rhombohedral GeNa2S4Sr in No. 161 by PBE+D3 => average volume per atom 22.6 Å^3/atom; vs expt.: volume 23.15 Å³/atom (296 K, diffraction)
monoclinic Ag2I4MoO14 in No. 15 by AM05 => average volume per atom 14.7 Å^3/atom; vs expt.: volume 14.80 Å³/atom (293 K, diffraction)
triclinic BNaO8Si3 in No. 2 by PBEsol, at 300 K with vibrations, on the crystal relaxed again in that => average volume per atom 11.6 Å^3/atom; vs expt.: volume 11.33 Å³/atom (diffraction)
chalcopyrite As2GeMn by vdW-DF2 => average volume per atom 25.9 Å^3/atom
Al2Mo3O12 in P21/c by r2SCAN0 => average volume per atom 14.8 Å^3/atom
tetragonal BaCuFTe in No. 129 by HSE06+D3 => average volume per atom 21.9 Å^3/atom
pyrite-type RhSe2 in No. 205 by OFR2 => average volume per atom 18.1 Å^3/atom; vs expt.: volume 17.84 Å³/atom (diffraction)
zinc-blende AlSb by PBE => average volume per atom 30.2 Å^3/atom; vs expt.: volume 28.86 Å³/atom (diffraction)